Simulation summary

crystal  space group  case  theory  volume [A^3/atom]  experiment
Li₃BrI₂  No. 44  -  r2SCAN meta-GGA  29.8  -
Bi₂SbS₂  No. 12  +1.5% equibiaxial strain in (001)  r2SCAN meta-GGA  29.6  -
NaAgCdSeS  No. 156  +1.5% axial strain in the [11̄00] direction  CHGNet 0.3.0 (machine-learned potential)  23.7  -
sodium beryllium tin phosphide (Na₂BeSnP₂)  No. 156  -  DFT (PBEsol)  21.0  -
TiMo₃S₆Te₂  No. 156  -  BEEF-vdW  21.2  -
zinc sulfide (ZnS)  No. 156  -  DFT (PBEsol)  19.2  ZnS (P63mc): volume = 19.81 Å³/atom (diffraction)
MgZr₆Al intermetallic  No. 65  P4/mmm ordering  r2SCAN meta-GGA  21.7  -
InBiSb₂S₃Te₃  No. 8  Cm ordered phase, 100% dissimilar pairs  rev-vdW-DF2  29.0  -